Simulation summary

We ran HSE06@PBE on Li2TaNbS6 [#146] and found that its calculated band gap is 1.92 eV.

When cubic silicon diphosphide is calculated with GGA-PBEsol, the compression modulus is 120 GPa. In the lab, SiP2 (phase not stated) shows a bulk modulus of 128.4 GPa (298 K).

When In2GaAlSe6 [#187] is calculated with GGA-PBE (remark: without LO-TO splitting), the highest optical phonon frequency at Γ is 328 cm-1.

We ran HSE06@PBE on M'-yttrium orthotantalate [#13] (+1% [010] uniaxial strain) and found that its calculated smallest valence-to-conduction band gap at the same k-point is 6.319 eV. When unstrained YTaO4 (C2/c) is measured, the band gap is 5.0 eV (transmittance).

When LiPd2Sn [Fm-3m] is calculated with MACE-MPA-0 (machine-learned potential), the Hill-averaged shear modulus G_H is 28.65 GPa, the Young's modulus (Voigt–Reuss–Hill average) is 78.01 GPa, the elastic stiffness c11 is 105.6 GPa, the elastic stiffness c12 is 87.72 GPa, the elastic stiffness c44 is 59.18 GPa and the polycrystalline Poisson's ratio ν (Hill average) is 0.361.

We ran GW (G₀W₀@PBE) on tricesium bismuthide (Cs3Bi) [#225] and found that its calculated smallest valence-to-conduction band gap at the same k-point is 1.588 eV.

When K2TaNbO6 [#160] (under 4 GPa) is calculated with r²SCAN, the calculated band gap is 2.46 eV. When KTa0.5Nb0.5O3 (alloy) at ambient pressure is measured, the band gap is 3.6 eV.

We ran GGA-PBE on 4H-zinc monoselenide and found that its theoretical density is 5.069 g/cm3, its ⟨d_NN⟩ is 2.485 Å, its unit-cell parameter a is 4.055 Å, its unit cell dimension c is 13.28 Å and its ⟨d_NN⟩ (Se site, 4-fold coordination) is 2.486 Å. Experimentally, ZnSe (F-43m) has a density of 5.16 g/cm³.

When a sheet of ScSbSeTe2 is calculated with LDA, the ionization potential (IP) is 5.39 eV.

We ran optB88-vdW on Ge3S2Se [#164] and found that its average volume per atom is 21.3 Å³ per atom.

When InGa2BN4 [#156] (under 12 GPa) is calculated with r²SCAN, the unit-cell parameter a is 3.067 Å, the unit cell dimension c is 10.24 Å, the theoretical density is 6.395 g/cm3, the ⟨d_NN⟩ is 1.794 Å, the shortest center-to-vertex distance in the In coordination polyhedron is 2.029 Å and the longest In bond length in the first coordination shell is 2.087 Å.

We ran PET-MAD-S 1.6+D3(BJ) (machine-learned potential) on Sn3TiS4Se4 [#156] and found that its frequency of the lowest Γ-point optical mode (negative values denote imaginary frequencies) is 17.38 cm-1.